Calculated properties

We ran DFT (r2SCAN) on GaSe (C2/m, monoclinic) and found that its least direct gap in r2SCAN, from whose bands the model starts is 2.16 eV. Experimentally, GaSe (mixed γ-ε) has a smallest direct gap of 2.13 eV (single crystal, 1.5 K, at zone centre, mixed γ-ε stacking, exciton series fit).
We ran DFT (r2SCAN) on PbHfO3 (R3c) and found that its least direct gap in r2SCAN, from whose bands the model starts is 3.44 eV. Experiment gives PbHfO3 (perovskite, Pbam) a band gap of 3.4 eV (optical measurement).
We ran DFT (r2SCAN) on Mg3AsCl3 (Pm-3m) and found that its least direct gap in r2SCAN, from whose bands the model starts is 2.88 eV.
When Li2TlGaS4 (I-4, tetragonal) is calculated with DFT (r2SCAN), the least direct gap in r2SCAN, from whose bands the model starts is 2.21 eV.
When Ga2Se3 (C222, orthorhombic) is calculated with DFT (r2SCAN), the least direct gap in r2SCAN, from whose bands the model starts is 1.18 eV. In the lab, Ga2Se3 (α, sphalerite, F-43m) shows a smallest direct gap of 2.1 eV.
When CsGe2Br5 (P21/m) is calculated with DFT (r2SCAN), the least direct gap in r2SCAN, from whose bands the model starts is 2.35 eV.
We ran DFT (r2SCAN) on CaSnN2 (P63/mmc, hexagonal) and found that its least direct gap in r2SCAN, from whose bands the model starts is 1.99 eV. When CaSnN2 (R-3m) is measured, the band gap is 2.3 eV (UV-vis diffuse reflectance).
We ran DFT (r2SCAN) on Zn2InN2F (I-4m2, tetragonal) and found that its least direct gap in r2SCAN, from whose bands the model starts is 0.81 eV.
We ran DFT (r2SCAN) on Zn2NF (Pna21) and found that its least direct gap in r2SCAN, from whose bands the model starts is 1.45 eV.
When Na2ZnGeSe4 (I-4, tetragonal) is calculated with DFT (r2SCAN), the least direct gap in r2SCAN, from whose bands the model starts is 2.20 eV.
When B1 AlN is calculated with DFT (r2SCAN), the least direct gap in r2SCAN, from whose bands the model starts is 6.61 eV. As measured, AlN (F-43m) has a smallest direct gap of 5.93 eV (film, spectroscopic ellipsometry).
When AuAlS2 (I-42d) is calculated with DFT (r2SCAN), the least direct gap in r2SCAN, from whose bands the model starts is 1.28 eV.